NaCaLaF6 (P3) (ε_biax = -3% in the (0001) plane) was studied in DD-RSH-CAM, where its calculated smallest direct gap equals 13.75 eV. Within HSE, KNaLiP (R3m) is found to have a calculated smallest direct gap of 0.771 eV. LiIn2SbTe2 (I-4m2) (ε_biax = +0.75% in the (110) plane) was studied in RS-DDH, where its calculated smallest direct gap equals 1.052 eV. Within HSE, Ca2Sn3O8 (C2/m) (+1% uniaxial strain along [010]) is found to have a calculated smallest direct gap of 4.538 eV. Within Hartree-Fock, GaAl3BAs5 (R3m) is found to have a calculated smallest direct gap of 6.663 eV. Cu2SnTe3 (Imm2) (ε_biax = +1.6% in the (001) plane) was studied in HSE (remark: doubtful), where its calculated smallest direct gap equals 0.227 eV. Within SOGGA11-X, Mg2PN3 (Cmc21) (-0.5% uniaxial strain along [001]) is found to have a calculated smallest direct gap of 8.055 eV. Cd2Si2P3Sb (C2) (at the lattice parameters of Cd2Si2P3As) was studied in HSE, where its calculated smallest direct gap equals 1.312 eV. Within evGW0@r2SCAN, Ag2CdSnBr6 (R3) (at the lattice parameters of Na2CdSnBr6) is found to have a calculated smallest direct gap of 3.931 eV. hexagonal HgO (+1.6% uniaxial strain parallel to [0001]) was studied in r2SCAN+D3(BJ) (remark: doubtful: two programs disagree under rVV10), where its calculated smallest direct gap equals 1.806 eV. AgAlSTe (I212121) was studied in r2SCAN-L, where its calculated smallest direct gap equals 1.537 eV. MgAl2TiO6 (R3) (-3.6% uniaxial strain along [0001]) was studied in AM05, where its calculated smallest direct gap equals 3.390 eV. Na2AgI3 (Immm) was studied in LDA, where its calculated smallest direct gap equals 2.322 eV. Pb5CdS5Se (P3m1) was studied in HLE17, where its calculated smallest direct gap equals 1.353 eV. Zn2HgPI3 (Pm) (on the lattice of Zn2HgAsI3) was studied in LDA, where its calculated smallest direct gap equals 1.417 eV. Within evGW0@r2SCAN, Cs3PS3 (R3m) is found to have a calculated smallest direct gap of 4.411 eV. Within HSE, PbAl2O4 (P6322) is found to have a calculated smallest direct gap of 4.562 eV. Within r2SCAN+SOC, In2Al2NP3 (Pmm2) (+1.5% uniaxial strain along [010]) is found to have a calculated smallest direct gap of 0.556 eV. PtP2 (Pa-3) (at the lattice parameters of PtAs2) was studied in HSE, where its calculated smallest direct gap equals 1.604 eV. Ag2CdGeS3Se (Cm) was studied in HSE, where its calculated smallest direct gap equals 1.419 eV. Ba2AlTaO6 (P4/mmm) was studied in B3LYP, where its calculated smallest direct gap equals 2.930 eV. Within r2SCAN0, Ga3P2As (P3m1) (ε_biax = -1.5% in the (0001) plane) is found to have a calculated smallest direct gap of 3.255 eV. Within r2SCANh, YScN2 (Pmmn) is found to have a calculated smallest direct gap of 1.058 eV. YScIn2N4 (R-3m) (+1.6% strain along [0001], no Poisson relaxation) was studied in HSE, where its calculated smallest direct gap equals 2.940 eV. Sr4ZrPb3O12 (P-1) was studied in optB88-vdW, where its calculated smallest direct gap equals 1.499 eV. perovskite KMgF3 (under +1.12% shear between [001] and [110]) was studied in HSE, where its calculated smallest direct gap equals 9.742 eV, its energy relative to the unstrained cell equals 0.241 meV/atom and its shear stress equals 0.550 GPa. Within SOGGA11-X, CdAlGaSe3Te (P1) (ε_biax = +1.5% in the (100) plane) is found to have a calculated smallest direct gap of 4.091 eV. Within HSE, HfSiGe2O8 (P2/m) is found to have a calculated smallest direct gap of 3.687 eV. Within TASK, Pb4HgS5 (R-3m) is found to have a calculated smallest direct gap of 1.483 eV. Within r2SCAN+rVV10, Ge3TiO8 (Pmmm) (on the lattice of Ge3SiO8) is found to have a calculated smallest direct gap of 2.066 eV. scheelite-type ScVO4 ((001)-plane biaxial strain: +1.5%, cell clamped out of plane) was studied in evGW0@r2SCAN, where its calculated smallest direct gap equals 4.540 eV. Experiment gives unstrained ScVO4 (I41/amd) an optical gap of 3.49 eV (77 K, lowest band of the luminescence excitation spectrum). Within HSE, delafossite AgAlO2 (R-3m) (ε_biax = +0.8% in the (10-10) plane) (remark: doubtful: the k-points may have missed a band edge, or a crossing of bands) is found to have a calculated smallest direct gap of 4.374 eV.